Simulation summary

Within r²SCAN, CoPtO2 (R-3m) (+1.5% biaxial strain parallel to (10-10)) (remark: without LO-TO splitting) is found to have a highest phonon wavenumber at q = 0 (without LO–TO splitting) of 693 cm⁻¹. As measured, unstrained CoPtO2 (delafossite, R-3m) has a highest zone-centre phonon of 728 cm⁻¹ (A1g, highest of Raman-active modes only, Raman scattering).
Within MACE-MPA-0 (machine-learned potential), CoPdNiCs2S4 (C2/m) (remark: doubtful: it relaxed to a cell whose proportions differ from the given one's by over 8%) is found to have a shear sound speed (polycrystalline) of 1.426 km s⁻¹ and a θ_D from elastic constants of 157.2 K.
Within HSE06+D3(BJ), TiSn3S6Te2 (P3m1) is found to have a compression modulus of 42 GPa.
Within LDA, L10 PtCo (P4/mmm) is found to have an average DOS within approximately ±0.4 eV of the Fermi level of 1.278 states/eV per atom, a spin polarization around the Fermi energy of -53.04 % and a maximum local spin moment of 1.804 μ_B. Measurements on PtCo (P4/mmm) find an ordered moment of 1.7 μB (for Co, on a powder).
hcp Ni (P63/mmc) (+4.5% shear strain between [1-100] and [11-20]) was studied in CHGNet 0.3.0 (machine-learned potential) (remark: without LO-TO splitting), where its highest phonon wavenumber at q = 0 (without LO–TO splitting) equals 276 cm⁻¹.
Rh4MgCa3N4 (I4/mmm) was studied in PBEsol, where its volume per atom equals 15 Å3/atom.
Ba2InO3F (P4/nmm) (-2% biaxial strain in the (001) plane) was studied in WC, where its volume per atom equals 17 Å3/atom.
SbAsSe3 (C2/m) was studied in r²SCAN+D3(BJ), where its largest normal-mode wavenumber at the simulation cell's Brillouin-zone center equals 237.1 cm⁻¹.